chalcopyrite MgGeP2 was studied in LDA, where its ΔHf equals -0.3 eV per atom. monoclinic CdAu2GeS2Se2 (space group C2, #5) was studied in PBEsol, where its harmonic mean of the directional hole effective masses equals 0.391 m_e, its modulus of rigidity (Hill average) equals 9.59 GPa, its Young's modulus (Voigt–Reuss–Hill average) equals 24.64 GPa, its VRH Poisson's ratio equals 0.285 and its vL (polycrystal) equals 2.146 km s⁻¹. MnP-type NiSi (space group Pnma) (+0.75% uniaxial strain along [010]) was studied in HSE06, where its volume equals 12 Å3/atom. In the lab, unstrained NiSi (Pnma) shows a volume of 12.10 Å³/atom (diffraction). Within r2SCAN, monoclinic Ba2SrIn2AsP3 (space group Cm, #8) is found to have a ΔHf of -1.0 eV per atom. Within optPBE-vdW, paramontroseite VO2 (+1% biaxial strain in the (001) plane) is found to have a net spin moment of 0.3 Bohr magnetons per atom. orthorhombic TiAgB (space group Cmcm, #63) was studied in TM, where its volume equals 12 Å3/atom. orthorhombic ordered AgTe0.5S0.5 (space group Cmc21, #36) was studied in PET-OMAD-S (machine-learned potential), where its ΔHf equals 0.0 eV per atom. monoclinic K2CaIBr3 (space group Cm, #8) (+3% uniaxial strain along [010], other dimensions held) was studied in DD-RSH-CAM, where its calculated band gap equals 6.2 eV. Within HSE06, tetragonal AlBAs2 (space group P-4m2, #115) (-0.5% biaxial strain in the (001) plane) is found to have a calculated minimum direct band gap of 1.474 eV. Within MS1, orthorhombic Fe2PdPtNi4B4 (space group Amm2, #38) is found to have a mean density of states in a window of roughly ±0.4 eV centred on EF of 0.626 states/eV per atom, a near-EF spin polarization of -21.04 % and a highest spin moment of any atom of 2.528 μB. monoclinic BaSrMgB2O6 (space group Cm, #8) was studied in r²SCAN+D3(BJ), where its volume equals 12 Å3/atom. antiperovskite Sc3InN (space group Pm-3m, #221) (-1% uniaxial strain along [111]) was studied in LDA, where its lowest ω_opt(Γ) (< 0 if imaginary) equals 155.0 cm-1.